Q: What does PET-OMat-S (machine-learned potential) give for Cu8O2SSe (F-43m) (ε_biax = -3% in the (001) plane)?
A: The average volume per atom is 16.8 Å^3/atom.

In experiments on GaLiSe2 (Pna21), the volume is 22.98 Å³/atom (diffraction).
Task: estimate the DFT-LDA result for β-NaFeO2-type GaLiSe2.
Answer: average volume per atom 22.5 Å^3/atom

Q: What does DFT (PBEsol) give for Al2S2Te (I4_1md)?
A: The average volume per atom is 24.9 Å^3/atom.

Task: estimate the DFT (PBEsol) result for Ba2O9Sn3Sr (P4/mmm).
Answer: average volume per atom 13.8 Å^3/atom

When K3PS4 (Pnma) is measured, the volume is 26.93 Å³/atom (diffraction).
Task: estimate the DFT (PBE) result for K3PS4 (I-42m).
Answer: average volume per atom 34.4 Å^3/atom

Task: estimate the PBE+D3(BJ) result for GaSbSe2Te (C2/m) (ε_biax = +1% in the (100) plane).
Answer: average volume per atom 25.7 Å^3/atom

Task: estimate the EAM (force field) result for CoFe9PdPt (Pm).
Answer: average volume per atom 11.8 Å^3/atom

Q: What does PET-OMat-S+D3(BJ) (machine-learned potential) give for Ge3Si3N8 (P-6) (+0.5% biaxial strain in the (0001) plane)?
A: The average volume per atom is 11.5 Å^3/atom.

Q: What does PET-OMat-S (machine-learned potential) give for Ba4BiSb (I4mm) (ε_biax = -2% in the (001) plane)?
A: The average volume per atom is 44.0 Å^3/atom.

Q: What does MACE-MPA-0 (machine-learned potential) give for Nb2O10TaV (Pm)?
A: The average volume per atom is 14.1 Å^3/atom.

Q: What does DFT (PBE) give for MgSn2CdS4 (Cmmm) (at 2 GPa)?
A: The average volume per atom is 21.6 Å^3/atom.

Measurements on Ni (Fm-3m) find a volume of 10.94 Å³/atom (diffraction).
Q: What does DFT-LDA give for Ni (Fm-3m)?
A: The average volume per atom is 10.0 Å^3/atom.

Measurements on CrSb (P63/mmc) find a volume of 19.88 Å³/atom (diffraction).
Q: What does r2SCAN meta-GGA give for NiAs-type CrSb (P63/mmc)?
A: The average volume per atom is 21.1 Å^3/atom.

Q: What does DFT (PBE) give for FeIrP (Amm2) (-2% biaxial strain in the (001) plane)?
A: The average volume per atom is 12.6 Å^3/atom.

Q: What does DFT (PBE) give for Cu2NPPb (P4/mmm) (pressure: 6 GPa)?
A: The average volume per atom is 15.3 Å^3/atom.

Q: What does DFT-LDA give for HfO6Pb2Sn (P4/mmm)?
A: The average volume per atom is 13.3 Å^3/atom.